Formula; Symmetry; Case; Theory; Remark; Calculated band gap Eg [eV]; experimental value
MoSSe; P-3m1; 2D sheet, layer count 2; PBE; -; 0.77; MoSSe (P3m1): optical gap 1.78 eV (film, 1 layer, 0 K, photoluminescence of the neutral exciton)
H₂CrO₂; Cmc2₁; 2D sheet, layer number N = 1; HSEsol; not the ground state; 2.14; -
GeSi2N4; P21/m; (010) surface, 7.4 Å film; PBE0@PBE; -; 3.01; -
GaAlNP(010); Cm; thickness t = 5.2 Å; PBE+D3; -; 1.29; -
Y₂AsPO₈; I-4m2; -; WC; -; 3.97; -
GeO₂(110); C222₁; thickness t = 4.4 Å; PBE; -; 3.47; bulk GeO2 (rutile, P42/mnm): band gap 4.68 eV
AlIn₅N₆(10-10); P31m; thickness t = 15.8 Å; HSE06@PBE; -; 1.22; -
TiGeSi; Fdd2; (100) surface, 6.1 Å film; LDA; -; 0.00; -
AlIn₂Ga₃Sb₆; P31m; -; revPBE; -; 0.00; -
Ba3SrZr2Sn2O12; I4mm; -; PBE0+D3(BJ); -; 4.87; -
BiSbI₆; R3; 2D sheet, layer count 3; PBE+D3; -; 2.18; -
LaAlGe; -; slab cut parallel to the (110) plane, approximately 8 Å thick, with In on the outermost Al sites; PBEsol; -; 0.00; -
Sr₂PbHfO₆; Fm-3m; -; optB88-vdW; -; 2.11; -
In₂GaAlP₄; P3m1; -; r²SCAN; -; 1.14; Al0.25Ga0.25In0.5P (alloy, F-43m): band gap 2.25 eV (disordered alloy, at direct-indirect crossover composition)
HfZrSiGeO₈; I-4m2; -; HSE06; -; 6.41; -
chalcopyrite CdSnAs₂(110); -; thickness t = 6.5 Å; PBEsol; -; 0.25; bulk CdSnAs2 (I-42d): band gap 0.26 eV
rock-salt NaH(001); -; thickness t = 7.2 Å; PBE; -; 3.22; -
α-SnSe; Pnma; sheet, 3 layers; HSE06; -; 1.24; SnSe (alpha phase, Pnma): band gap 1.4 eV (few layers, film, 6 layers, 4.2 K, scanning tunneling spectroscopy)
SrH2; Fm-3m; (111) surface, 10.2 Å film; PBEsol; -; 1.41; -
SnGeO₄; P2₁/c; -; PBE; -; 0.63; -
PdPt₃S₄; Fmmm; -; r²SCAN; -; 0.37; -
NaCl-type MgSe(110); -; thickness t = 9.7 Å; HSE06@PBE; -; 1.65; bulk MgSe (zinc blende, F-43m): band gap 4.05 eV (300 K)
antifluorite Na₂Te(110); -; thickness t = 15.5 Å; HSE06@PBE; -; 2.74; -
SnSiO4; Cmmm; (010) surface, 6.5 Å film; HSE06@PBE; -; 3.17; -
Zn₂PI; R3m; 2D sheet, layer number N = 1; r2SCAN+D3(BJ); -; 1.62; -
W₁₄TaMo; I-42m; -; PBE; -; 0.00; -
AlBN2; Pmc21; (010) surface, 15.0 Å film; HSE06; -; 3.13; -
K₂Bi₂SnS₆; P-31m; -; HSE06@PBE; -; 1.74; -
CdS(11-20); P6₃/mmc; thickness t = 11.5 Å; revPBE; -; 1.39; bulk CdS (P63mc): band gap 2.58 eV (at 1.3 K)
HfTiV₂Zn₁₂; I4/mmm; -; PBE; -; 0.00; -
BN; P-6m2; 2D sheet, layer count 2; LDA; -; 4.32; BN (P-6m2): optical gap 5.83 eV (film, 1 layer, UV-vis absorption)
HfSn₂S₆; C2/m; 2D sheet, layer count 2; r²SCAN; -; 1.28; -